Calculated properties

InAlBi2 (Pmmm) / PBE / cell volume per atom: 28.6 Å³/atom
Sc2RuFeO6 (R3) / PET-OMat-S (machine-learned potential) / cell volume per atom: 11.3 Å³/atom
HfNi2Si2 (I4/mmm) / PET-MAD-S 1.6 (machine-learned potential) / cell volume per atom: 13.3 Å³/atom
RbAlO2 (Pna21), -2% (001) biaxial strain / PBE / cell volume per atom: 15.8 Å³/atom [experiment: unstrained RbAlO2 (Fd-3m): volume = 15.47 Å³/atom (diffraction)]